DFT results

TiMoN in P3m1; PET-OMat-S (machine-learned potential); formation energy -0.90 eV per atom
B2 RhAl in Pm-3m; GGA-PBE; formation energy -1.08 eV per atom; vs lab value: formation enthalpy = -212.7 kJ/mol, or -1.102 eV/atom (powder, direct synthesis calorimetry)
Cs4PtNiH4 in P4/mmm; GGA-PBEsol; formation energy -0.15 eV per atom
Ga3AlO6 in Cm; GGA-PBEsol; formation energy -2.22 eV per atom
MnPdF4 in I4/mcm; PBE+U; formation energy -2.17 eV per atom
CuAl3 in Pm-3m; GGA-PBEsol; formation energy -0.04 eV per atom
ordered Si0.5Ge0.5 in C2/c, monoclinic; GGA-PBE; formation energy 0.01 eV per atom
ScGe2BiSe5 in P3m1, trigonal; DFT-LDA (remark: doubtful: it includes the strain energy of another functional's geometry); formation energy -0.60 eV per atom
Sb2S2Te in I4/mmm, tetragonal; LAK (remark: doubtful: it includes the strain energy of another functional's geometry); formation energy 0.07 eV per atom
KInP2Te7 in C2, monoclinic; r²SCAN (remark: doubtful: it includes the strain energy of another functional's geometry); formation energy -0.12 eV per atom
ZrMnSi in Pmc21, orthorhombic; GGA-PBE; formation energy -0.70 eV per atom
ordered Hf0.25Zr0.75Se2 in P-43m, cubic; GGA-PBEsol; formation energy -1.10 eV per atom
Ga2S2Se in P-3m1; SevenNet-l3i5 (machine-learned potential) (remark: doubtful: it includes the strain energy of another functional's geometry); formation energy -0.45 eV per atom
ZnGeCSe in I212121, orthorhombic; SevenNet-l3i5 (machine-learned potential); formation energy 0.20 eV per atom
ordered AlAs0.5Sb0.5 in Cm, monoclinic, Cm order with 44% unlike pairs; PET-OMAD-S (machine-learned potential); formation energy -0.24 eV per atom
KCrAs2O7 in C2, monoclinic; GGA-PBE; formation energy -1.42 eV per atom
PdAu6AgIn2 in P3m1, trigonal; r²SCAN (remark: doubtful: it includes the strain energy of another functional's geometry); formation energy -0.10 eV per atom
NaCl-type ZrS; BLYP; formation energy -1.45 eV per atom
Na2CuVF6 in P21/c, monoclinic; PBE+U; formation energy -2.75 eV per atom
GdCoGaAl3 in Pmma, orthorhombic; PBE+U; formation energy -0.51 eV per atom
NiCoAl in F-43m; MACE-MPA-0 (machine-learned potential); formation energy 0.05 eV per atom
PtNi3PbSi in P3m1, trigonal; GGA-PBEsol; formation energy -0.18 eV per atom
LuScSi2O7 in C2, monoclinic; MACE-MPA-0 (machine-learned potential); formation energy -3.39 eV per atom
BiVSe2Te2 in P2/m, monoclinic; DFT-LDA (remark: doubtful: it includes the strain energy of another functional's geometry); formation energy -0.26 eV per atom
Y2O3 in P42/mcm, tetragonal; MACE-MPA-0 (machine-learned potential); formation energy -3.38 eV per atom; vs lab value: Y2O3 (Ia-3): formation enthalpy = -1905.3 kJ/mol, or -3.9494 eV/atom (298 K)
TaNb2C3 in P-6m2; GGA-PBEsol; formation energy -0.44 eV per atom
BaSrSn2Se6 in Imm2, orthorhombic; GGA-PBEsol; formation energy -0.92 eV per atom
GaBiO4 in P3121; GGA-PBE; formation energy -1.02 eV per atom
MgHgSnGeO6 in R3, rhombohedral; SevenNet-l3i5 (machine-learned potential); formation energy -1.54 eV per atom
Mg2ZrGeO6 in R3, rhombohedral; r²SCAN (remark: doubtful: it includes the strain energy of another functional's geometry); formation energy -2.86 eV per atom
Sr2RuSnO6 in P4/mcc, tetragonal; GGA-PBEsol; formation energy -2.06 eV per atom
Ge2SbInTe5 in P3m1, P3m1 order with 10% unlike pairs; r²SCAN+rVV10; formation energy -0.15 eV per atom